First-principles data

GGA-PBEsol run on monoclinic Fe₂PtNi in P2/m, monoclinic finished: net magnetization = 1.60 μB/atom
optB88-vdW run on cubic TiNbRu₂ in Fm-3m, cubic finished: enthalpy of formation = -0.45 eV atom⁻¹
GGA-PBEsol run on D022 TaAl3 in I4/mmm finished: cell volume per atom = 15.6 Å³ per atom [observed: volume 15.75 Å³/atom (293 K, diffraction)]
LDA run on In5PAs2Sb2 in Cm finished: cell volume per atom = 29.3 Å³ per atom
GFN1-xTB (tight binding) run on rock salt titanium(III) nitride in Fm-3m, cubic (remark: without LO-TO splitting) finished: highest phonon wavenumber at q = 0 (without LO–TO splitting) = 286 cm⁻¹
MACE-MPA-0+D3(BJ) (machine-learned potential) run on monoclinic HfPtSe₄ in P2/m, monoclinic finished: lowest zone-center optical phonon frequency (negative if imaginary) = -57.34 cm⁻¹
GGA-PBE run on rhombohedral NiRhCo₂ in R-3m, rhombohedral, lattice fixed to that of IrRhCo₂ finished: D(E) averaged from about 0.2 eV below to about 0.2 eV above EF = 1.398 states/eV per atom, average vF = 2.743 10⁵ m/s, spin polarisation near the Fermi level = -68.93 %, largest local spin magnetic moment μ_spin = 1.894 Bohr magnetons, Drude ħω_p (rms average over x, y and z) = 6.085 eV, basal-plane Drude plasma energy ħω_p = 6.447 eV
GGA-PBEsol run on monoclinic Pr₂Ta₂O₉ in C2/m, monoclinic finished: enthalpy of formation = -3.06 eV atom⁻¹
LDA run on rhombohedral Hf₃Zr₂N₅ in R-3m, rhombohedral, +3% [010] uniaxial strain, lateral dimensions fixed finished: D(E) averaged from about 0.2 eV below to about 0.2 eV above EF = 0.302 states/eV per atom, elastic strain energy = 15.90 meV/atom, uniaxial stress σ (positive in tension) = 14.26 GPa
GGA-PBE run on perovskite mercury titanate in R-3c, rhombohedral, -1% [1-100] uniaxial strain finished: hole effective mass mh* harmonically averaged over directions = 3.667 m_0
GGA-PBEsol run on cubic TiPtAl₂ in Fm-3m, cubic finished: incompressibility = 153 GPa
GGA-PBEsol run on tetragonal PbSiGe₂ in P-4m2, tetragonal finished: cell volume per atom = 25.9 Å³ per atom
r²SCAN run on WSSe, nanosheet (remark: doubtful) finished: IP = 5.29 eV
GGA-PBE run on tetragonal Fe₂Co₂PtNi₃ in P4mm, tetragonal, -2% [001] uniaxial strain finished: net magnetization = 1.40 μB/atom
PBE+U+D3(BJ) run on tetragonal InNaO in P4/mmm, tetragonal finished: D(E) averaged from about 0.4 eV below to about 0.4 eV above EF = 0.231 states/eV per atom
GGA-PBEsol run on ScPb2TaO6 in Amm2 finished: hole effective mass mh* harmonically averaged over directions = 0.556 m_0, isotropic shear modulus μ (Hill approximation) = 52.90 GPa, polycrystalline Young's modulus (Hill) = 138.3 GPa